Calculated properties

1. trigonal BiAlCl₆ in #163: r2SCAN+rVV10 average volume per atom 26.5 Å³ per atom; vs observed: BiAlCl6 (P21/c): volume = 29.79 Å³/atom (diffraction)
2. BaLuBiS4 in Pnma: PBEsol average volume per atom 25.1 Å³ per atom
3. Ni3In2Se2 in R-3m: r²SCAN average volume per atom 17.1 Å³ per atom
4. Pa3Co3Sb4 in I-43d: r2SCAN+rVV10 average volume per atom 20.0 Å³ per atom
5. tetragonal LiSrBi₂I in #129: r2SCAN+rVV10 average volume per atom 30.7 Å³ per atom
6. ZrBr in R-3m: rev-vdW-DF2 average volume per atom 24.9 Å³ per atom; vs observed: volume = 24.86 Å³/atom (diffraction)
7. hexagonal Li₄Zn₅Si₃ in #187: r2SCAN+rVV10 average volume per atom 14.3 Å³ per atom
8. trigonal Sn₂Sb₁₂P₇ in #147: PBEsol average volume per atom 24.3 Å³ per atom
9. tetragonal Li₂AgSn₂ in #141: r²SCAN average volume per atom 21.0 Å³ per atom
10. rhombohedral K₂(BF₄)(HF₂) in #160: r2SCAN+rVV10 average volume per atom 13.6 Å³ per atom
11. cubic LiMgRuGa in #216: PBE average volume per atom 14.7 Å³ per atom
12. tetragonal AgAuF₄ in #140: r²SCAN average volume per atom 14.7 Å³ per atom; vs observed: volume = 15.12 Å³/atom (diffraction)
13. orthorhombic Na₂PdS₂ in #71: r2SCAN+rVV10 average volume per atom 19.3 Å³ per atom
14. DyPd2Bi in Fm-3m: r²SCAN average volume per atom 20.4 Å³ per atom
15. tetragonal LiVN₂ in #122: HSE06 average volume per atom 11.1 Å³ per atom
16. tetragonal NaCrSe in #129: r2SCAN+rVV10 average volume per atom 20.0 Å³ per atom